Simulation summary

r²SCAN+D3(BJ)-ATM gives the (11-20) facet of ZrCuSn (P63mc) (4.4 Å film) a work function of 4.25 eV.
DFT (PBEsol) gives Be3ZnTeS3 (R3m) a static permittivity of 8.7.
DFT (PBEsol) predicts that the (100) surface of La2Cr2CSi2 (I4/mmm) (6.0 Å film) has a work function of 3.04 eV.
r²SCAN+D3(BJ)+SOC gives the (010) surface of HfNb2Sn (P21/m) (3.6 Å film) a work function of 3.64 eV.
DFT (PBEsol) predicts that the (1 1 0) facet of Ti3VCo4 (P4/mmm) (6.2 Å film) has a net moment of 0.07 μB/atom.
r²SCAN+rVV10 gives the (1 0 0) facet of NbNiSi (P4/nmm) (3.5 Å film) a density of states within about 0.2 eV of the Fermi level of 0.761 states/eV per atom.
SG4 predicts that the (0 1 0) facet of CdSnGe2O6 (C2/c) (10.0 Å film) (remark: doubtful: it includes the strain energy of another functional's geometry) has a surface energy of 0.33 J/m2.
r²SCAN+rVV10 gives the (1 0 0) facet of PtNiSi (P4/nmm) (12.4 Å film) a work function of 5.02 eV.
DFT (r2SCAN) predicts that Sc2MnNi3 (P63/mmc) (remark: doubtful) has an energy of formation of -0.45 eV/atom.
DFT (r2SCAN) gives the (1 0 0) facet of Ag2InBS4 (I-4) (11.1 Å film) a surface energy of 0.69 J/m2.
N12 gives TaNb2Mo4W4 (C2/m) a density of states within about 0.4 eV of the Fermi level of 0.478 states/eV per atom.
DFT (r2SCAN) predicts that a neutral In vacancy in MnAgIn2Se4 (I-42m) (32-atom cell) has a mean outward shift of the defect site's first shell of neighbours of -0.140 Å and a largest shift of a host atom of 0.241 Å.
DFT (PBEsol) gives the (1 1 0) facet of Sc4AgCu (P4/mmm) (6.9 Å film) a work function of 3.20 eV.
hybrid DFT (HSE06) predicts that MgPbSe2 (R3m) has a calculated widest gap near the Fermi level of 1.017 eV and a calculated gap between filled and empty levels of 1.017 eV.
PBEsol+DMFT predicts that D022 VPt3 has a largest lasting moment of a d shell in the paramagnet of 0.655 μB and a largest instantaneous moment of a d shell of 1.973 μB.
mBEEF predicts that a Fe_Ni center in Ni2As (Fm-3m) (1 in 16) (remark: doubtful: the cells may be in different spin or electronic states, so their differences needn't come from the stated change) has a density of states within about 0.4 eV of the Fermi level of 0.630 states/eV per atom.
HSEsol gives a two-dimensional structure of CaI2 (R-3m) (2 layers) a calculated band gap of 4.87 eV. Measurements on bulk CaI2 (P-3m1) find a band gap of 6.0 eV.
DFT (PBEsol) predicts that the (0 0 1) facet of GdS2 (P21/c) (3.9 Å film) has an electron affinity of 4.39 eV.
r²SCAN+D3(BJ)-ATM predicts that a neutral Al_i center in YAgAl (P31m) (54-atom cell) has a density of states within about 0.4 eV of the Fermi level of 0.501 states/eV per atom.
r²SCAN0 predicts that Sc5CuS8 (F-43m) has a calculated widest gap near the Fermi level of 2.995 eV and a calculated gap between filled and empty levels of 2.995 eV.
hybrid DFT (HSE06) gives a Pb_In center (site 3 of 3) in In3GaP2As2 (P-4m2) (1 in 12) (remark: doubtful) a net spin moment of the cell of 0.000 μB and a largest spin moment on one atom of 0.000 μB.
DFT (r2SCAN) predicts that wolframite-type GaTaO4 has a lattice constant a of 4.594 Å, a lattice constant b of 5.575 Å, a lattice constant c of 4.966 Å and a β of the conventional cell of 90.53 °. As measured, GaTaO4 (P2/c) has a = 4.594, b = 5.572, c = 4.968 Å (powder XRD, on the paper's own axes).
mTASK gives the (1 0 0) facet of BaAg3Sn (I4mm) (9.9 Å film) a density of states within about 0.2 eV of the Fermi level of 0.470 states/eV per atom.
hybrid DFT (HSE06) gives V6B3C (C2/m) (remark: doubtful: it includes the strain energy of another functional's geometry) an energy of mixing from V3C2 and V3B2 in the Cmcm structure of -85.70 meV/atom.
DFT (r2SCAN) predicts that the (0 1 0) facet of Co6Ga5Ge (Cmmm) (18.1 Å film) (remark: doubtful) has a work function of 4.73 eV.
AM05 predicts that a neutral v_Hf center in Hf3CrAl3Ge2 (P31m) (27-atom cell, from the pure elements) (remark: doubtful: it includes the strain energy of another functional's geometry) has a defect formation energy of 2.66 eV.
MACE-MPA-0 (machine-learned potential) gives TaNb3O8 (Immm) (remark: without LO-TO splitting) a top optical phonon of 687 cm-1.
DFT (PBEsol) gives Rb2GeClI2Br (Immm) an energy of formation of -1.35 eV/atom.
MACE-MPA-0 (machine-learned potential) predicts that a Na_Ca center in Ca3AlO (Pm-3m) (1 in 24) has a substitution energy of 1.02 eV.
hybrid DFT (HSE06) gives a N_O center (next to 3 Ge) in TiGeO4 (Pmmm) (6.25% N) a lattice constant a of 2.906 Å, a lattice constant b of 6.398 Å, a lattice constant c of 6.390 Å, a mean distance from the doped site to its 3 nearest neighbours of 1.955 Å and a change in volume per atom of 0.849 %.
hybrid DFT (HSE06) gives a W_Ta center (site 1 of 3) in Ta3Nb5C4 (P3m1) (1 in 12) (remark: doubtful: it includes the strain energy of another functional's geometry) a substitution energy of 1.10 eV.
SevenNet-0 (machine-learned potential) predicts that Cr2Fe (Fmmm) has a lowest optical phonon at the zone centre (negative if imaginary) of 99.39 cm⁻¹.